Computed values

According to optB88-vdW, full-Heusler Ni<sub>2</sub>TiSn has an E<sub>f</sub> of -0.43 eV/atom. In experiments on it, the formation enthalpy is -187 kJ/mol (298 K, direct reaction calorimetry).